First-principles data

We ran DFT (r2SCAN) on YNbN2 in P63/mmc and found that its volume is 12.2 Å³/atom. We ran hybrid DFT (HSE06) on Sr5Ga6O14 in Cmc21 and found that its volume is 14.9 Å³/atom. When kotulskite (PdTe) is calculated with r²SCAN+rVV10, the volume is 21.4 Å³/atom. Experiment gives it a volume of 21.17 Å³/atom (diffraction). When ScCu2 in I4/mmm is calculated with DFT (r2SCAN), the volume is 14.8 Å³/atom. When Cs2HfS3 in Cmcm is calculated with DFT (r2SCAN), the volume is 33.7 Å³/atom. We ran DFT (r2SCAN) on Sc2Ni2Tl in Cmmm and found that its volume is 17.6 Å³/atom. When MnFe3Ni6 in P21/m is calculated with DFT (r2SCAN), the volume is 11.2 Å³/atom. When Al4GeTe4 in I-4 is calculated with r²SCAN+rVV10, the volume is 29.2 Å³/atom. We ran DFT (r2SCAN) on CaRh4P3 in P4/mmm and found that its volume is 15.0 Å³/atom. We ran DFT (r2SCAN) on HfNbC in P4/nmm and found that its volume is 14.9 Å³/atom. We ran r²SCAN+rVV10 on Sc4GeS3 in I4/mmm and found that its volume is 18.4 Å³/atom. We ran DFT (r2SCAN) on ScCu3 in I4/mmm and found that its volume is 13.9 Å³/atom.